First-principles data

[HSE06] NbKO₃ [#148]: theoretical minimum direct energy gap = 5.59 eV
[r²SCAN] TaCsB₂O₆ [#8]: theoretical minimum direct energy gap = 4.30 eV
[HSE06] InGe2Cl6F [P-6m2]: theoretical minimum direct energy gap = 2.77 eV
[HSE06] ZnCN₂ [#36]: theoretical minimum direct energy gap = 5.07 eV
[HSE06] AlCl3 [P63/mmc]: theoretical minimum direct energy gap = 5.50 eV
[HSE06+D3] ScO₂H [#36]: theoretical minimum direct energy gap = 6.35 eV, calculated density = 3.15 g/cm³, ΔE vs. competing phases = 15 meV/atom [expt.: ScO2H (orthorhombic, Cmcm): density = 3020 kg/m³]
[HSE06] CaAlSiO4(OH) [P212121]: theoretical minimum direct energy gap = 7.38 eV
[HSE06] ScSbO₄ [#109]: theoretical minimum direct energy gap = 3.13 eV, calculated density = 5.42 g/cm³, ΔE vs. competing phases = 24 meV/atom
[HSE06] CaCl₂F₈ [#97]: theoretical minimum direct energy gap = 5.35 eV
[HSE06] CdTc2O6S2 [P-3m1]: theoretical minimum direct energy gap = 2.69 eV
[r²SCAN] BaC₄O₄ [#119]: theoretical minimum direct energy gap = 2.94 eV
[HSE06] ZnAu2O4 [Fddd]: theoretical minimum direct energy gap = 2.62 eV
[HSE06] TlLiCl₄ [#82]: theoretical minimum direct energy gap = 3.61 eV
[HSE06] NbLi₃S₄ [#215]: theoretical minimum direct energy gap = 4.06 eV
[HSE06] Rb2TlSbBr6 [Fm-3m]: theoretical minimum direct energy gap = 1.67 eV, calculated density = 3.87 g/cm³, ΔE vs. competing phases = 37 meV/atom
[HSE06] NaHTe [#11]: theoretical minimum direct energy gap = 3.03 eV
[r²SCAN+U] CoLi₆F₈ [#225]: theoretical minimum direct energy gap = 3.88 eV
[HSE06] wurtzite BP [#186]: theoretical minimum direct energy gap = 3.62 eV, calculated density = 3.00 g/cm³, ΔE vs. competing phases = 13 meV/atom [expt.: BP (F-43m): smallest direct gap = 4.25 eV (film, photo- and electroreflectance); BP (cubic, F-43m): density = 2.9 g/cm³ (298 K)]
[HSE06] Pb₂IBr₂Cl [#26]: theoretical minimum direct energy gap = 3.46 eV
[HSE06] BiSbCl₄ [#1]: theoretical minimum direct energy gap = 2.06 eV
[HSE06] NaSbO₂ [#15]: theoretical minimum direct energy gap = 2.38 eV
[HSE06] Ag₂S [#19]: theoretical minimum direct energy gap = 0.08 eV [expt.: Ag2S (P21/c): band gap = 1.14 eV]
[r²SCAN] Ta2NbN3S3 [P-1]: theoretical minimum direct energy gap = 0.96 eV
[HSE06] Cs4AuCl3 [P4/mmm]: theoretical minimum direct energy gap = 3.35 eV
[HSE06+D3] K2GeF6 [P-3m1]: theoretical minimum direct energy gap = 8.86 eV, calculated density = 3.52 g/cm³, ΔE vs. competing phases = -66 meV/atom [expt.: density = 3.32 g/cm³]
[HSE06] Ag4ZnTeO6 [P3112]: theoretical minimum direct energy gap = 1.17 eV, calculated density = 6.98 g/cm³, ΔE vs. competing phases = 14 meV/atom
[r²SCAN+rVV10] ZnCd₂TeO₆ [#146]: theoretical minimum direct energy gap = 1.51 eV
[HSE06] AcCl₃ [#176]: theoretical minimum direct energy gap = 6.37 eV
[HSE06] NaHSe [#160]: theoretical minimum direct energy gap = 3.54 eV
[HSE06] Mn₂Ba₂OSe₂F₂ [#139]: theoretical minimum direct energy gap = 3.15 eV
[HSE06] Lu2CCl2 [R-3m]: theoretical minimum direct energy gap = 1.85 eV
[HSE06] Bi₂CaSb₂O₉ [#42]: theoretical minimum direct energy gap = 2.86 eV